Calculated properties

1. trigonal ordered Mg$_{0.5}$Zn$_{0.5}$O in P3m1, (11$\bar{2}$0) slab, 4.9-Å-thick slab: DFT (PBE) CBM depth below vacuum 3.41 eV
2. wurtzite copper(I) chloride, (11$\bar{2}$0) slab, 5.6-Å-thick slab: DFT (LDA) CBM depth below vacuum 3.58 eV
3. SnPtS4 in C2/m, sheet, 2 layers: hybrid DFT (HSE06) CBM depth below vacuum 4.78 eV
4. rhombohedral germanium monosulfide in R3m, two-dimensional crystal, 3L: rev-vdW-DF2 (remark: doubtful) CBM depth below vacuum 5.78 eV; vs measured: GeS (Pnma): electron affinity 4.11 eV (photoemission ionisation energy minus band gap)
5. In5GaTe6, sheet: HSE06@PBE CBM depth below vacuum 3.73 eV
6. orthorhombic SnGeSi$_{4}$ in Imm2, (010) slab, slab thickness 4.0 Å, H-passivated: DFT (PBEsol) CBM depth below vacuum 3.27 eV
7. zinc-blende ZnO, (110) slab, 8.2-Å-thick slab: PBE+D4 CBM depth below vacuum 4.74 eV; vs measured: ZnO (P63mc): electron affinity 4.35 eV (approximate)
8. monoclinic ordered In$_{0.5}$Ga$_{0.5}$P$_{0.5}$As$_{0.5}$ in Cm, (010) slab, 8.2-Å-thick slab: DFT (PBE) CBM depth below vacuum 3.89 eV
9. BiTeI in P3m1, sheet, 3 layers: DFT (LDA) (remark: doubtful) CBM depth below vacuum 4.03 eV
10. lithium niobate, thin (10$\bar{1}$1)-oriented layer, roughly 9 angstroms thick: optB88-vdW CBM depth below vacuum 3.81 eV
11. ordered Cd$_{0.5}$Hg$_{0.5}$Br$_{2}$, two-dimensional crystal: PBEsol+D3(BJ) CBM depth below vacuum 4.35 eV
12. chalcopyrite CdSnP2 in I-42d, (110) surface, 8.3 Å film: HSE06@PBE CBM depth below vacuum 4.09 eV; vs measured: CdSnP2 (chalcopyrite, I-42d): electron affinity 4.41 eV
13. orthorhombic PdS2 in Pbca, sheet, 1 layer: DFT (LDA) CBM depth below vacuum 4.60 eV
14. Pt2GeCO2 in Pc, (010) surface, 10.8 Å film: HSE06@PBE CBM depth below vacuum 5.62 eV
15. SnGeSeTe in R3m, (11-20) surface, 6.3 Å film: DFT (LDA) CBM depth below vacuum 4.28 eV
16. W2Te3S, sheet: DFT (r2SCAN) CBM depth below vacuum 3.76 eV
17. monoclinic molybdenum sulfide selenide in C2/m, two-dimensional crystal, 2L: DFT (LDA) CBM depth below vacuum 4.33 eV
18. wurtzite aluminum nitride, (11$\bar{2}$0) slab, 7.8-Å-thick slab: PBE+D3 CBM depth below vacuum 2.83 eV; vs measured: AlN (P63mc): electron affinity 1.9 eV
19. monoclinic zirconia in P2$_{1}$/c, (010) slab, 10.4-Å-thick slab: optB86b-vdW CBM depth below vacuum 2.00 eV; vs measured: ZrO2 (phase not stated): electron affinity 2.4 eV
20. orthorhombic MgSn$_{3}$O$_{4}$ in Pmm2, two-dimensional crystal, 2L: rev-vdW-DF2 (remark: doubtful) CBM depth below vacuum 3.69 eV
21. monoclinic lutetium tantalate in P2/c, (001) slab, 5.2-Å-thick slab: HSE06@PBE CBM depth below vacuum 3.01 eV
22. sinoite (disilicon dinitride oxide), (110) slab, 4.7-Å-thick slab: DFT (PBEsol) CBM depth below vacuum 3.47 eV
23. orthorhombic ordered W$_{0.5}$Mo$_{0.5}$Se$_{2}$ in Pmmn, two-dimensional crystal, 2L: BLYP CBM depth below vacuum 3.61 eV
24. WSe2, sheet: hybrid DFT (HSE06) CBM depth below vacuum 3.52 eV